[SevenNet-l3i5 (machine-learned potential)] FeCo4In5 (space group P4/mmm), +1.6% uniaxial strain along [110]: ΔE vs. the undeformed cell = 0.941 meV/atom, applied uniaxial stress (σ > 0 for tension) = 1.286 GPa
[LDA] ordered Ga0.625Al0.375Se0.625S0.375 (space group P3m1): average electron effective mass = 0.56 m_0
[HSE06] TaLi5Zn4 (space group P4/mmm): calculated VBM–CBM gap = 0.00 eV
[modified Tersoff (force field)] open-framework Si (Si24), +0.8% uniaxial strain along [001]: ΔE vs. the undeformed cell = 0.518 meV/atom, applied uniaxial stress (σ > 0 for tension) = 0.967 GPa
[vdW-DF2] Cu12In3Sn (space group P4/mmm): mean density of states in a window of roughly ±0.4 eV centred on EF = 0.292 states/eV per atom
[PBEsol] U2CoS5 (space group C2/c), +3% biaxial strain in the (001) plane: cell parameter a = 14.54 Å, unit-cell parameter b = 5.939 Å, c-axis length = 6.757 Å, density ρ = 7.979 g/cc, nearest-neighbor distance averaged over all atoms = 2.471 Å, smallest first-neighbour distance of sulfur = 2.372 Å
[r²SCAN] C40 TaSi2: elastic constant C33 = 492.1 GPa, elastic constant C44 = 149.2 GPa, νH = 0.186, aggregate compressional wave velocity VP = 6.667 km s⁻¹, polycrystalline shear wave velocity = 4.143 km s⁻¹, ΘD (elastic) = 558.4 K; vs measured: C33 476.7 GPa (at room temperature, by resonant ultrasound spectroscopy), C44 143.7 GPa (resonant ultrasound spectroscopy), Poisson's ratio 0.19 (295 K, resonant ultrasound spectroscopy), Debye temperature 465 K (calorimetric, low-temperature specific heat)
[r²SCAN] ordered In0.5Al0.5P0.25As0.75 (space group Cmmm), at 4 GPa: cell parameter a = 7.656 Å, unit-cell parameter b = 10.70 Å, c-axis length = 3.792 Å, density ρ = 5.767 g/cc, nearest-neighbor distance averaged over all atoms = 2.659 Å, smallest first-neighbour distance of indium = 2.638 Å
[PBEsol] RbVBr3 (space group P63/mmc), +0.75% uniaxial strain along [1-100]: V/N = 29.6 A^3/atom; vs measured: unstrained RbVBr3 (P63/mmc): volume 29.85 Å³/atom (diffraction)
[r²SCAN] Cd5Li4 (space group I4/mmm), on the lattice of Au5Li4: nearest-neighbor distance averaged over all atoms = 2.786 Å, average Cd-site bond length (12 nearest neighbors) = 2.843 Å
[PBEsol] Zn3TlFeO6 (space group R3m): density ρ = 6.976 g/cc, nearest-neighbor distance averaged over all atoms = 1.955 Å, cell parameter a = 3.314 Å, c-axis length = 41.48 Å, average Tl-site bond length (6 nearest neighbors) = 2.262 Å
[r²SCAN] UNi2Si2 (space group P4/nmm) (remark: not the ground state; doubtful): V/N = 14.8 A^3/atom; vs measured: UNi2Si2 (I4/mmm): volume 15.01 Å³/atom (diffraction)
[MACE-MPA-0 (machine-learned potential)] Co3Zn (space group Imm2): V/N = 11.6 A^3/atom
[r2SCAN+SOC] MgAgZn2Se4 (space group C2): mean density of states in a window of roughly ±0.4 eV centred on EF = 0.565 states/eV per atom
[LDA] Tl2SeCl4Br2 (space group I4/mmm), -1.5% biaxial strain in the (001) plane: average electron effective mass = 0.55 m_0
[r2SCAN+rVV10] Lu2Co3NiSi4 (space group I212121) (remark: doubtful: it includes the strain energy of another functional's geometry): formation enthalpy = -0.79 eV atom⁻¹
[SevenNet-0 (machine-learned potential)] FeCo5Ga2 (space group I4/mmm), +1% uniaxial strain along [100]: ΔE vs. the undeformed cell = 0.643 meV/atom, applied uniaxial stress (σ > 0 for tension) = 1.761 GPa
[GW (G0W0 from HSE06)] SnCl2F (space group I4/mmm): calculated minimum vertical band gap = 4.593 eV
[r2SCANh] K2CdSnI6 (space group R3): calculated VBM–CBM gap = 1.98 eV
[GFN1-xTB (tight binding)] Ti3SnO8 (space group P2), -0.75% uniaxial strain along [100]: V/N = 9.0 A^3/atom
[evGW@r2SCAN] BeCu2GeS4 (space group I-4), -1.5% biaxial strain in the (001) plane: calculated minimum vertical band gap = 2.570 eV, median energy of optical excitations = 6.821 eV
[r²SCAN] Ta2HfSiC4 (space group P3m1): elastic constant C33 = 203.9 GPa, elastic constant C44 = 70.00 GPa, νH = 0.360, aggregate compressional wave velocity VP = 5.349 km s⁻¹, polycrystalline shear wave velocity = 2.501 km s⁻¹, ΘD (elastic) = 351.7 K
[TASK] BaIn2O4 (space group I4/mmm): directionally averaged hole effective mass (harmonic mean) = 1.546 m_0
[PBEsol+D3] ordered AlSe0.5S0.5 (space group R3m): average electron effective mass = 0.44 m_0
[SevenNet-l3i5 (machine-learned potential)] Pb3P2Se6 (space group P-3), -1% uniaxial strain along [1-100]: V/N = 29.6 A^3/atom
[PBEsol] graţianite (MnBi2S4), spins ferromagnetic (remark: doubtful: the gap is so narrow that the bands may be inverted): average electron effective mass = 0.34 m_0
[PBEsol] PdFe4Co4Ni (space group P4mm): V/N = 11.3 A^3/atom
[PET-OMat-S (machine-learned potential)] TaReGe (space group P-62m): lowest zone-center optical phonon frequency (negative if imaginary) = 47.55 cm⁻¹
[LDA] ordered GeCdS0.5Te1.5 (space group P4/mmm): mean density of states in a window of roughly ±0.2 eV centred on EF = 0.257 states/eV per atom
[PET-OMat-S (machine-learned potential)] Cu3AgNb4O12 (space group P1), at 5 GPa: V/N = 11.4 A^3/atom
[r²SCAN] InGaMgS4 (space group R3m): elastic constant C13 = 63.26 GPa, elastic constant C33 = 87.60 GPa, elastic constant C44 = 26.85 GPa, νH = 0.386, aggregate compressional wave velocity VP = 5.154 km s⁻¹, polycrystalline shear wave velocity = 2.224 km s⁻¹
[PBEsol] BaMgAg2V2O8 (space group P-3): calculated VBM–CBM gap = 2.77 eV